[rVV10] WSSe [Pm, no. 6], sheet, 4 monolayers: cleaving energy = 0.49 J m⁻²
[OFR2] Föppl-structure LiO, chromium at the lithium position (site 1 of 2), 1-in-36 replacement: computed largest spacing between adjacent energy levels near the Fermi level = 0.577 eV, computed occupied-unoccupied gap = 0.000 eV [measured: undoped LiO (P63/mmc): optical gap = 3.0 eV (powder, 295 K, UV/Vis diffuse reflectance)]